SnBi4S7 (P-3m1) by DFT (LDA) → elastic stiffness constant C13 31.61 GPa, elastic stiffness constant C33 59.29 GPa, elastic stiffness constant C44 37.22 GPa, Poisson's ratio (Hill) 0.241
rhombohedral BaTiF6 (R-3m, no. 166) by evGW@r²SCAN → theoretical VBM–CBM gap 10.79 eV
tetragonal ordered Mg0.5Zn0.5Hf2 (P4/mmm, no. 123) by HSEsol → average DOS within approximately ±0.4 eV of the Fermi level 0.518 states/eV per atom
monoclinic Cl (P21/c, no. 14), under 1.5 GPa by r²SCAN+D3(BJ) (remark: without LO-TO splitting) → ω_max(Γ) 478 cm^-1; vs measured: Cl (Cmce) at ambient pressure: highest zone-centre phonon 539 cm⁻¹ (Raman spectroscopy)
orthorhombic LiAuO2 (Cmcm, no. 63) by DFT-PBEsol → electron band mass 0.84 m_e
β-AuSe (C2/m, no. 12), uniaxially strained by +1.5% along [001] by r²SCAN-L → average DOS within approximately ±0.2 eV of the Fermi level 0.064 states/eV per atom
orthorhombic EuRuIrGe2 (F222, no. 22) by MACE-MPA-0 (machine-learned potential) → highest Γ-point phonon frequency of the simulation cell 244.9 cm^-1
Nb2WMo (C2/m) by SG4 → volume per atom 16.4 Å³/atom
Ti3Al (I4/mmm), on the lattice of Ti3In by DFT-PBEsol → theoretical VBM–CBM gap 0.00 eV; vs measured: unstrained Ti3Al (P63/mmc): band gap 0 eV (metallic, no gap)
hexagonal MgPtP (P-6m2, no. 187) by DFT (LDA) → average DOS within approximately ±0.2 eV of the Fermi level 0.321 states/eV per atom, average Fermi velocity 8.808 10⁵ m/s
Al2B (P-3m1) by DFT-r2SCAN (remark: without LO-TO splitting) → ω_max(Γ) 1068 cm^-1
tetragonal LaRhP (I41md, no. 109) by DFT-PBEsol → phonon contribution to the basal-plane electrical resistivity at room temperature 75.48 micro-ohm cm, c-axis electron-phonon resistivity at room temperature 100.8 micro-ohm cm, λ_ep 0.644, electron MFP at room temperature 2.616 nm; vs measured: electron–phonon coupling constant 0.52 (by McMillan's formula, review quoting the group's 2014 measurements)
rhombohedral Y2ZnCo3 (R-3m, no. 166) by DFT-r2SCAN (remark: doubtful: it relaxed to a cell whose proportions differ from the given one's by over 8%) → elastic stiffness constant C13 51.04 GPa, elastic stiffness constant C33 132.3 GPa, elastic stiffness constant C44 26.87 GPa, max. atomic spin moment m_s 1.670 μB, Poisson's ratio (Hill) 0.312, longitudinal wave velocity of the polycrystalline aggregate 4.585 km s⁻¹
K2SrOsO6 (Fm-3m) by DFT-r2SCAN (remark: doubtful) → harmonic average of the effective mass of holes over crystal directions 2.810 m_e
trigonal Pb4Sn2SeTe5 (P3m1, no. 156) by DFT-HSE06 → theoretical minimum direct energy gap 0.767 eV
trigonal Mn2RuC6P6 (P-31m, no. 162) by DFT-r2SCAN (remark: not the ground state) → heat of formation 0.92 eV per atom